Simulation summary

QSGW with the vertex predicts that zinc-blende InP [F-43m] has a bandgap E_g (QSGW + vertex) of 1.46 eV and a smallest direct gap in vertex-corrected quasiparticle self-consistent GW of 1.46 eV. Experiment gives it a band gap of 1.35 eV (300 K) and a band gap of 1.34 eV (zincblende, 300 K, direct). QSGW with the vertex predicts that β-SiC has a bandgap E_g (QSGW + vertex) of 2.80 eV and a smallest direct gap in vertex-corrected quasiparticle self-consistent GW of 6.13 eV. Experimentally, SiC (F-43m) has a band gap of 2.2 eV (3C, bulk) and a smallest direct gap of 6.0 eV (cubic, 300 K). QSGW with the vertex predicts that β-GaSe has a bandgap E_g (QSGW + vertex) of 2.39 eV and a smallest direct gap in vertex-corrected quasiparticle self-consistent GW of 2.39 eV. In the lab, it shows a band gap of 2.0 eV and a smallest direct gap of 1.97 eV (powder, diffuse reflectance). QSGW with the vertex gives Ba3(BO3)As [P63/mmc] a bandgap E_g (QSGW + vertex) of 3.16 eV and a smallest direct gap in vertex-corrected quasiparticle self-consistent GW of 3.29 eV.